Calculated properties

[PBE0@PBE] PbGa2ZrO6 (R32): calculated min. direct gap = 4.872 eV
[GGA-PBE] M'-yttrium tantalate (P2/c): calculated min. direct gap = 4.385 eV; vs experimental value: YTaO4 (C2/c): band gap 5.0 eV (transmittance)
[r²SCAN] ordered In0.5Ga0.5O, sheet: calculated min. direct gap = 2.029 eV
[r²SCAN] ordered Ga0.75Al0.25Sb (Pmm2): calculated min. direct gap = 0.678 eV